Simulation summary

CsO3Cl (R3m) (-0.75% biaxial strain in the (11-20) plane) was studied in PBE, where its volume per atom equals 21.3 Å³/atom. In the lab, unstrained CsO3Cl (R3m) shows a volume of 19.67 Å³/atom (298 K, diffraction).
Within r²SCAN, TaNbCo6 (P-6m2) is found to have a volume per atom of 11.7 Å³/atom.
Within r²SCAN, D023 Al₃Hf (under biaxial strain of +3% in the (110) plane) is found to have a volume per atom of 17.7 Å³/atom.
Within PBE, Mo6GaAs (Pm-3) is found to have a volume per atom of 15.2 Å³/atom.